crystal	symmetry	observed	theory	cell volume per atom [A^3/atom]
tetragonal SrSnO<sub>3</sub>	P4/mbm, No. 127	SrSnO3 (Pnma): volume = 13.07 Å³/atom (diffraction)	r2SCAN	13.3
tetragonal NiSnPoO	P4/nmm, No. 129	-	r2SCAN+rVV10	23.3
tetragonal Mg<sub>5</sub>IrAg	P4/mmm, No. 123	-	r2SCAN	19.6
monoclinic Ag<sub>3</sub>TcBr<sub>2</sub>F<sub>6</sub>	C2/m, No. 12	-	r2SCAN	17.9
orthorhombic SrSeO<sub>4</sub>	Cmce, No. 64	SrSeO4 (P21/c): volume = 14.52 Å³/atom (diffraction)	r2SCAN	15.6
cubic LaPt<sub>4</sub>In	F-43m, No. 216	-	r2SCAN	19.0
tetragonal Zr<sub>6</sub>GaTe	I4/mmm, No. 139	-	r2SCAN	21.6
rhombohedral Rb<sub>4</sub>EuBr<sub>6</sub>	R-3c, No. 167	-	r2SCAN+rVV10	37.5
cubic Fr<sub>3</sub>RhF<sub>6</sub>	Fm-3m, No. 225	-	r2SCAN	22.5
triclinic C<sub>20</sub>H<sub>15</sub>NO	P-1, No. 2	-	r2SCAN+rVV10	9.1
trigonal Y<sub>2</sub>AsI<sub>2</sub>	P-3m1, No. 164	-	r2SCAN+rVV10	31.6
monoclinic Sc<sub>4</sub>W<sub>2</sub>Sn<sub>3</sub>C<sub>3</sub>	C2/c, No. 15	-	r2SCAN	16.4
Fr3CoF6	P-1	-	r2SCAN+U	22.0
triclinic La<sub>8</sub>Co<sub>3</sub>Pt	P1, No. 1	-	r2SCAN	28.5
Sc2Co17C2	C2/m	-	r2SCAN	11.5
orthorhombic CuP<sub>3</sub>O<sub>9</sub>	P2<sub>1</sub>2<sub>1</sub>2<sub>1</sub>, No. 19	-	r2SCAN	11.2
Li2CaP2O7	R32	-	r2SCAN	13.3
orthorhombic Cu<sub>6</sub>Zn<sub>5</sub>Ga	Cmmm, No. 65	-	r2SCAN	12.5
tetragonal LaNiRhB2C	#119	-	r2SCAN	12.3
hexagonal Ba<sub>7</sub>H<sub>12</sub>I<sub>2</sub>	P-6, No. 174	-	r2SCAN	21.3
trigonal Ti<sub>3</sub>Ir<sub>2</sub>Zn	P-3m1, No. 164	-	r2SCAN	15.2
hexagonal Mg<sub>6</sub>Cu<sub>6</sub>Zn	P6/mmm, No. 191	-	r2SCAN	15.7
trigonal AsPoBr	P3m1, No. 156	-	r2SCAN+rVV10	29.2
monoclinic CsLaCoCl<sub>6</sub>	C2, No. 5	-	r2SCAN+U+rVV10	34.2